First-principles data

- YPt2Si2 in P4/nmm, (100) surface, 6.3 Å film: PBEsol work function 4.45 eV
- (100) AuCu surface in #59, film 7.0 angstroms in thickness: LDA density of states within about 0.2 eV of the Fermi level 0.280 states/eV per atom
- ordered InAs₀.₅Sb₀.₅ in #115, Al-for-In substitution (AlIn), 1/16 substitution: PBE lattice constant a 4.511 Å, lattice constant c 6.412 Å, mean distance from the doped site to its 4 nearest neighbours 2.624 Å, change in volume per atom -1.281 %
- HfZr2SeS5, sheet: HSE06 calculated band gap 1.77 eV
- (112̄0) CaSiGe surface in #160, film 11.7 angstroms in thickness: LDA (remark: doubtful: it includes the strain energy of another functional's geometry) surface energy 1.03 J/m2
- (010) BaNCSCl surface in #11, film 11.4 angstroms in thickness: GLLB-SC calculated smallest direct gap 6.464 eV
- BiScSe₂Te in #160, sheet, number of layers: 3: optB88-vdW cleavage energy 0.48 J/m2
- olivine-type Mn₂SiS₄ in #62, Ga-for-Si substitution (GaSi), 1/4 substitution: PBEsol (remark: not the ground state; doubtful: the moment doesn't fit the electron count, so bands are partly filled on this k-mesh) calculated gap between filled and empty levels 0.000 eV
- YInSSe₂ in #160, sheet, number of layers: 2: HSE06@PBE (remark: doubtful) electron affinity 5.89 eV
- YScIn₂N₄ in #47, neutral native N interstitial (Nᵢ), vs. pure elements, 32 atoms/cell: PBE (remark: doubtful: it includes the strain energy of another functional's geometry) defect formation energy 2.69 eV
- Pb2ZrTiO6 in P4mm: HSE06 calculated widest gap near the Fermi level 3.655 eV, calculated gap between filled and empty levels 3.655 eV
- CdCl2 in R-3m, sheet, 2 layers: PBEsol+D3(BJ) calculated band gap 3.97 eV; vs experiment: bulk CdCl2 (R-3m): band gap 6.4 eV (single crystal, near-normal-incidence reflectance)
- (110) zinc-blende iron mononitride surface in #216, film 7.5 angstroms in thickness: PBE (remark: doubtful) mean distance to the nearest neighbour 1.799 Å, distance between the film's outermost nuclei 6.151 Å, shortest distance between two atoms 1.760 Å
- orthorhombic lanthanum orthotantalate, Mo-for-Ta substitution (MoTa), 1/4 substitution: PBEsol calculated widest gap near the Fermi level 2.165 eV, calculated gap between filled and empty levels 0.047 eV
- (112̄0) InAl₂As₃ surface in #156, film 6.2 angstroms in thickness: HSE06@PBE ionization energy 5.65 eV
- (110) zinc-blende cadmium(II) selenide surface in #216, film 6.6 angstroms in thickness: revPBE (remark: doubtful: it includes the strain energy of another functional's geometry) surface energy 0.22 J/m2